DFT results

* ZnIn₂NF₅ (Pmn2₁): HSE06 hybrid DFT theoretical band gap 1.89 eV
* cubic MgO₂: HSE06 hybrid DFT theoretical band gap 6.35 eV [expt.: MgO2 (Pa-3): optical gap 4.41 eV (nanostructure, UV-Vis absorption)]
* Tl₂In₁₀Ge₃Te₁₉ (C2): r²SCAN+rVV10 theoretical band gap 1.19 eV
* Bi2O3F (Amm2): r²SCAN+rVV10 theoretical band gap 0.00 eV